Within r2SCAN meta-GGA, rhombohedral C3Hf8N2 (R-3m) is found to have an average volume per atom of 14.7 Å^3/atom. Experimentally, NbSe2 (P63/mmc) has a volume of 21.44 Å³/atom (diffraction). 2H-NbSe2 was studied in rev-vdW-DF2, where its average volume per atom equals 22.1 Å^3/atom. Within r2SCAN meta-GGA, tetragonal AlCuHg2S4 (I-4) is found to have an average volume per atom of 21.8 Å^3/atom. Ag2PbCdTe3S (Cm) was studied in r2SCAN+rVV10, where its average volume per atom equals 31.5 Å^3/atom. hexagonal HoMn6Sn6 (P6/mmm) was studied in r2SCAN meta-GGA, where its average volume per atom equals 19.2 Å^3/atom. Within r2SCAN+rVV10, orthorhombic AsInSe (Pnma) is found to have an average volume per atom of 28.7 Å^3/atom. Within r2SCAN meta-GGA, Pd2InAl (Fm-3m) is found to have an average volume per atom of 15.9 Å^3/atom. Measurements on RbPO3 (P21/c) find a volume of 16.50 Å³/atom (diffraction). Within HSE06 hybrid DFT, RbPO3 (Pnma) is found to have an average volume per atom of 18.3 Å^3/atom. Within r2SCAN+rVV10, orthorhombic ordered HgTe0.75Se0.25 (Pmn21) is found to have an average volume per atom of 33.3 Å^3/atom. Within r2SCAN meta-GGA, orthorhombic Ho4PtSi3 (Pmm2) is found to have an average volume per atom of 21.5 Å^3/atom. monoclinic AuPd8Te2 (C2/m) was studied in r2SCAN meta-GGA, where its average volume per atom equals 16.9 Å^3/atom. tetragonal B2Ir5Mg2Ni (P4/mbm) was studied in r2SCAN meta-GGA, where its average volume per atom equals 12.6 Å^3/atom.